DFT results

crystal & symmetry & system & method & remark & result & experiment \\
\hline
MgLu2O4 & Cmce & - & HSE06 & - & calculated E_g^dir 5.393 eV & - \\
NaCuHgSiS₄ & I4̄, No. 82 & - & r2SCAN & - & calculated E_g^dir 0.922 eV & - \\
PbS & R3m & - & HSE06 & - & calculated E_g^dir 2.431 eV; hole effective mass m_h* harmonically averaged over directions 0.583 m_e & PbS (Fm-3m): hole mass 0.1 m_e (approximate); PbS (rocksalt, Fm-3m): smallest direct gap 0.41 eV (300 K, direct) \\
NaB6C & Amm2 & +3% biaxial strain in the (001) plane & DD-r2SCANH & - & calculated E_g^dir 2.456 eV & - \\
Rb₂GeBr₂I₂ & I4/mmm, No. 139 & -1% biaxial strain in the (001) plane & HSE06 & - & calculated E_g^dir 1.669 eV; hole effective mass m_h* harmonically averaged over directions 0.174 m_e; strain energy per atom 1.096 meV atom⁻¹; ⟨σ_∥⟩ (tension positive) -0.439 GPa & - \\
3R-silver gallate & - & +1.6% uniaxial strain along [0001], other dimensions held & HSE06 & - & calculated E_g^dir 3.203 eV; strain energy per atom 3.917 meV atom⁻¹; uniaxial stress (tension positive) 6.629 GPa & unstrained AgGaO2 (Pna21): band gap 2.2 eV (powder) \\
Sr₃PbS₄ & P4/mmm, No. 123 & - & evGW0@r2SCAN & - & calculated E_g^dir 2.255 eV & - \\
Cd₇S₅Se₂ & C2/m, No. 12 & - & HSE06 & doubtful & calculated E_g^dir 1.060 eV & - \\
krypton & Fm3̄m, No. 225 & - & DD-r2SCANH & - & calculated E_g^dir 12.07 eV; 50th-percentile optical transition energy 17.75 eV & Kr (solid, Fm-3m): band gap 11.7 eV (from Wannier series limit, n=2 and 3 lines, optical exciton series) \\
As2S3 & Pnma & - & HSE06+D3(BJ) & - & calculated E_g^dir 1.924 eV & As2S3 (phase not stated): smallest direct gap 2.9 eV (single crystal, optical absorption and reflectivity) \\
K₂NiH₄ & I4/mmm, No. 139 & +2.25% shear strain between [001] and [100] & HSE06 & - & calculated E_g^dir 3.149 eV; strain energy per atom 0.204 meV atom⁻¹; τ_shear 0.164 GPa & - \\
Sc₃InAlN₅ & R3m, No. 160 & at 6 GPa & MS2 & - & calculated E_g^dir 1.951 eV & - \\
MgCdHg2Se4 & Pmm2 & - & r2SCAN+D3(BJ) & - & calculated E_g^dir 0.611 eV & - \\
Ca₃MgMo₄O₁₆ & C2, No. 5 & +3% shear strain between [001] and [010] & HSE06 & - & calculated E_g^dir 4.310 eV & - \\
sodium metagallate & P6₃/mmc, No. 194 & on the lattice of CuGaO2 & HSE06 & - & calculated E_g^dir 3.680 eV & - \\
Mo₂SSe₃ & P3m1, No. 156 & +3% biaxial strain in the (0001) plane & rev-vdW-DF2 & - & calculated E_g^dir 0.878 eV & - \\
C₁₅H₁₀O₂ & P1̄, No. 2 & at 2 GPa & SCC-DFTB+LJ (tight binding) & - & calculated E_g^dir 2.198 eV & - \\
Cd₂AlBiO₆ & R3, No. 146 & on the lattice of Cd2GaBiO6 & QSGW & - & calculated E_g^dir 2.413 eV & - \\
zinc monoselenide & P4₂/mnm, No. 136 & +1.5% biaxial strain in the (100) plane & HSE06 & - & calculated E_g^dir 2.342 eV; hole effective mass m_h* harmonically averaged over directions 0.470 m_e; strain energy per atom 2.878 meV atom⁻¹; ⟨σ_∥⟩ (tension positive) 1.286 GPa & unstrained ZnSe (F-43m): band gap 2.6 eV (300 K); unstrained ZnSe (zincblende, F-43m): hole mass 0.6 m_e \\
Fr₃CuAg₂Bi₂ & C2/m, No. 12 & - & r2SCAN+D4+SOC & - & calculated E_g^dir 1.290 eV & - \\
W₂SSe₂Te & P3m1, No. 156 & +0.8% biaxial strain in the (0001) plane & GW (G₀W₀@r2SCAN) & - & calculated E_g^dir 1.266 eV & - \\
Cu₄AlGa₃Te₈ & P1, No. 1 & - & HSE06 & - & calculated E_g^dir 1.071 eV & CuAl0.25Ga0.75Te2 (alloy, I-42d): band gap 1.34 eV (nanostructure) \\
CdZn₂S₃ & P3m1, No. 156 & - & HSE06 & - & calculated E_g^dir 2.384 eV & - \\
Au₄AlGa₃Te₈ & P1, No. 1 & - & HSE06 & - & calculated E_g^dir 1.828 eV & - \\
zinc-blende SiGe & - & -3.6% uniaxial strain along [001], other dimensions held & MGGAC & - & calculated E_g^dir 2.989 eV & - \\
Zr3Br2Cl4 & P3m1 & - & GW (G₀W₀@HSE06) & - & calculated E_g^dir 2.199 eV & - \\
TiSnZrS₃Se₃ & R3, No. 146 & - & vdW-DF-C09 & doubtful: the gap is so narrow that the bands may be crossed or inverted & calculated E_g^dir 0.519 eV & - \\
Ruddlesden-Popper Ba₂ZrO₄ & I4/mmm, No. 139 & +3% uniaxial strain along [001] & HSE06 & - & calculated E_g^dir 4.944 eV; 50th-percentile optical transition energy 10.23 eV; strain energy per atom 6.537 meV atom⁻¹; uniaxial stress (tension positive) 4.177 GPa & - \\
C₁₀H₁₈ & P2₁/c, No. 14 & at 0.5 GPa & r2SCAN+D3(BJ) & - & calculated E_g^dir 6.717 eV & - \\
boron nitride & Fmm2, No. 42 & - & rev-vdW-DF2 & - & calculated E_g^dir 4.497 eV & BN (hexagonal (h-BN), P63/mmc): smallest direct gap 6.45 eV (film, doped, 300 K, photocurrent excitation spectroscopy) \\
elemental selenium & C222₁, No. 20 & +0.5% uniaxial strain along [100] & r2SCAN+D3(BJ) & doubtful: it relaxed to a cell whose proportions differ from the given one's by over 8% & calculated E_g^dir 1.688 eV & unstrained Se (P3221): smallest direct gap 1.95 eV (at an unstated temperature) \\
C4H12Si & Pnma & at 4 GPa & DD-r2SCANH & - & calculated E_g^dir 9.855 eV & - \\